{"compound": "Al2ScN3", "space_group": "P3m1, no. 156", "system": "on the lattice of GaAl2N3", "method": "GGA-PBEsol", "lowest optical phonon at the zone centre (negative if imaginary) [cm⁻¹]": 102.0}
{"compound": "SnGaLu", "space_group": "Imma, no. 74", "system": "at 4.5 GPa", "method": "PBE+D3(BJ)", "volume [Å³ per atom]": 21.1}
{"compound": "InAlP2", "space_group": "P3m1", "system": "on the lattice of InGaP2", "method": "r²SCAN", "hole mass (harmonic mean over directions) [m_e]": 0.311}
{"compound": "layered NbLiO2", "method": "GW (G0W0@PBEsol)", "computed smallest direct gap [eV]": 2.431}
{"compound": "Ca2PbSnO6", "space_group": "Pmm2", "method": "GGA-PBE", "remark": "doubtful", "mean electron effective mass [electron masses]": 0.16}
{"compound": "Ti2Ni2GeSi3", "space_group": "Pm", "system": "-2% uniaxial strain along [100]", "method": "MACE-MPA-0 (machine-learned potential)", "energy relative to the unstrained cell [meV/atom]": 2.089, "uniaxial stress, positive in tension [GPa]": -2.346}
{"compound": "Ge2Si3C3Sn2", "space_group": "R3m, no. 160", "method": "rev-vdW-DF2", "lattice constant a [Å]": 3.320, "lattice constant c [Å]": 53.16, "density [g/cm³]": 4.937, "mean distance to the nearest neighbour [Å]": 2.077}
{"compound": "Bi2MnTe4", "space_group": "R-3m, no. 166", "method": "rev-vdW-DF2", "computed band gap [eV]": 0.40, "experiment": "band gap = 0.17 eV (single crystal, 30 K, infrared interband onset)"}
{"compound": "ZnGaInO4", "space_group": "R3m, no. 160", "method": "GGA-PBE", "hole mass (harmonic mean over directions) [m_e]": 1.103}
{"compound": "CoPdSi4", "space_group": "R-3m", "system": "-3% uniaxial strain along [0001]", "method": "r²SCAN", "remark": "doubtful: the average over energy may be far from the value at the Fermi level itself, and can even change the other way", "density of states within about 0.4 eV of the Fermi level [states/eV per atom]": 0.201}
{"compound": "NbLiCl6", "space_group": "R-3, no. 148", "method": "GW (G0W0@PBE)", "computed smallest direct gap [eV]": 3.954}
{"compound": "Zr2CN", "space_group": "P4/mmm, no. 123", "system": "+3% biaxial strain in the (100) plane, other dimensions held", "method": "PET-MAD-S 1.6 (machine-learned potential)", "remark": "without LO-TO splitting", "highest zone-center phonon frequency [cm⁻¹]": 434}
{"compound": "Pd3NiGe2Si2", "space_group": "Pm", "system": "+0.75% uniaxial strain along [100]", "method": "MACE-MPA-0 (machine-learned potential)", "energy relative to the unstrained cell [meV/atom]": 0.329, "uniaxial stress, positive in tension [GPa]": 0.951}
{"compound": "KRbTe3", "space_group": "Cmc2_1, no. 36", "method": "GGA-PBEsol", "volume [Å³ per atom]": 37.7}
{"compound": "ZrZnI6", "space_group": "R3, no. 146", "system": "+3% shear strain between [11-20] and [1-100]", "method": "HSE06@PBE", "computed smallest direct gap [eV]": 2.531}
{"compound": "Cd5S2SeTe2", "space_group": "R3m, no. 160", "system": "-2.25% uniaxial strain along [0001]", "method": "GGA-PBEsol", "volume [Å³ per atom]": 28.7}
{"compound": "Zn5S3SeTe", "space_group": "C2221", "method": "Stillinger-Weber (force field)", "volume [Å³ per atom]": 22.1}
{"compound": "low quartz (SiO2)", "system": "+1% biaxial strain in the (11-20) plane", "method": "HSE03", "computed band gap [eV]": 7.19, "experiment": "unstrained SiO2 (quartz, P3121): band gap = 9.0 eV (approximate)"}
{"compound": "CsCl-type SiRu", "space_group": "Pm-3m, no. 221", "method": "rev-vdW-DF2", "volume [Å³ per atom]": 12.6}
{"compound": "Lu4Sb3P", "space_group": "Pm-3m, no. 221", "method": "PET-MAD-S 1.6 (machine-learned potential)", "longitudinal speed of sound in a polycrystal [km/s]": 4.081, "transverse speed of sound in a polycrystal [km/s]": 2.514, "elastic Debye temperature [K]": 279.3}
{"compound": "TiZrS6", "system": "ultrathin sheet", "method": "GGA-PBE", "remark": "doubtful", "ionization potential [eV]": 5.73}
{"compound": "InC", "space_group": "Fm-3m, no. 225", "system": "on the lattice of InN", "method": "r²SCAN", "mean distance to the nearest neighbour [Å]": 2.331, "mean distance from the C site to its 6 nearest neighbours [Å]": 2.331}
{"compound": "Sc4YN5", "space_group": "I4/mmm, no. 139", "method": "r²SCAN", "volume [Å³ per atom]": 12.1}
{"compound": "HgZnSeTe", "space_group": "R3m", "system": "+1.2% biaxial strain in the (0001) plane", "method": "Stillinger-Weber (force field)", "energy relative to the unstrained cell [meV/atom]": 2.190, "mean in-plane stress, positive in tension [GPa]": 1.038}